Calculated properties

orthorhombic lead zirconate, Hf<sub>Zr</sub> defect, on 1 of 8 sublattice sites
functional: r2SCAN
computed largest energy gap near the Fermi level: 3.267 eV
computed energy gap between occupied and unoccupied states: 3.267 eV

(110)-oriented tetragonal CaYPt<sub>2</sub> surface [P4/mmm], 7.3-Å-thick slab
functional: r2SCAN+SOC
surface energy per unit area: 1.1 J m-2

tetragonal YCoGe [P4/nmm]
functional: PBEsol
N(E) within ~0.4 eV of E<sub>F</sub>: 0.906 states/eV per atom

(11-20)-oriented rhombohedral Ir<sub>2</sub>PdNi surface [R-3m], 5.4-Å-thick slab
functional: PBEsol
work function Φ: 5.2 eV

(110)-oriented orthorhombic Sc<sub>3</sub>PdO surface [Cmcm], 9.5-Å-thick slab
functional: PBEsol
surface energy per unit area: 1.5 J m-2

tetragonal La<sub>2</sub>Zn<sub>7</sub>Ga [P-4m2], neutral V<sub>La</sub> defect, 30-atom supercell, referenced to the pure elements
functional: HSE06
remark: doubtful: it includes the strain energy of another functional's geometry
defect formation energy: 3.9 eV

Ti2InN, (11-20) film, about 9 Å thick (on the ordered crystal's own axes), with Ga for the outermost In
functional: r2SCAN
computed band gap E<sub>g</sub>: 0.0 eV

GaAl<sub>3</sub>P<sub>3</sub>As, (11-20) thin film, ≈10-Å-thick layer with the outermost As substituted by N, indices in the ordered crystal's lattice basis
functional: HSE06
CBM depth below vacuum: 3.5 eV

LaZn3Al [I4mm]
functional: SevenNet-l3i5 (machine-learned potential)
bulk modulus B<sub>0</sub>: 60 GPa

stannite Cu<sub>2</sub>HgGeTe<sub>4</sub> [I-42m]
functional: r2SCAN+rVV10
ΔE<sub>f</sub>: -0.1 eV/atom

trigonal HgZn<sub>3</sub>S<sub>3</sub>Se [P3m1], Ag<sub>Hg</sub> defect (next to 4 S), 12.5% Ag-doped
functional: r2SCAN
cell parameter a: 3.925 Å
lattice parameter c: 26.09 Å
mean distance between the dopant and its 4 nearest neighbours: 2.463 Å
relative change in volume per atom: -0.475 %

LaYRu4 [F-43m], neutral Ru vacancy, 24-atom cell
functional: r2SCAN+SOC
N(E) within ~0.4 eV of E<sub>F</sub>: 1.142 states/eV per atom

tetragonal Fe<sub>5</sub>Pt<sub>3</sub>Pd<sub>2</sub> [P4/mmm]
functional: PBEsol
lowest zone-center optical phonon frequency (negative if imaginary): 47.19 cm^-1

monoclinic KO<sub>3</sub>I [P2<sub>1</sub>/m]
functional: PET-MAD-S 1.6 (machine-learned potential)
average volume per atom: 19 Å³ per atom
experiment: KO3I (P1): volume 17.76 Å³/atom (diffraction)

tetragonal MgIr<sub>4</sub>Zn<sub>2</sub>Ga [P4/mmm], neutral Ga<sub>Zn</sub> defect (site 2 of 2), supercell size: 32 atoms
functional: LDA
N(E) within ~0.4 eV of E<sub>F</sub>: 0.521 states/eV per atom

cubic AgBC<sub>4</sub>N<sub>4</sub> (silver tetracyanoborate) [P-43m], P<sub>N</sub> defect, on 1 of 16 sublattice sites
functional: PBEsol
substitution energy: 1.7 eV